Computed values

- CGeSi₆ (space group Amm2): r2SCAN atomic volume 18 Å³ per atom
- TaNbPt₂S₆Se₂ (space group Cm): SCAN+rVV10 atomic volume 19 Å³ per atom
- BaSi₂ (space group P6/mmm), (112̄0) biaxial strain, ε = -2%: M06-SX atomic volume 24 Å³ per atom [observed: unstrained BaSi2 (P6/mmm): volume 26.87 Å³/atom (diffraction)]
- InGa₂Sb₃ (space group Imm2): r2SCAN atomic volume 31 Å³ per atom
- RbGaIn2Cl6 (space group R3): PBEsol atomic volume 30 Å³ per atom
- CsHS (space group P2₁/m): r2SCAN atomic volume 31 Å³ per atom
- RbNa₂H₃ (space group Immm): MACE-MPA-0 (machine-learned potential) atomic volume 18 Å³ per atom
- F (space group Fmmm), P = 3 GPa: r²SCAN+D3(BJ) (remark: doubtful: two programs disagree under rVV10) atomic volume 12 Å³ per atom
- Ba₂ScBiO₆ (space group R3̄): HSE06 (remark: doubtful) atomic volume 15 Å³ per atom
- SrCaZr₂N₄ (space group P4mm): r2SCAN atomic volume 17 Å³ per atom
- Ni2PtPd (space group P4/mmm): r2SCAN atomic volume 13 Å³ per atom
- Ba₂NiZnAs₂ (space group P6̄m2): r2SCAN atomic volume 25 Å³ per atom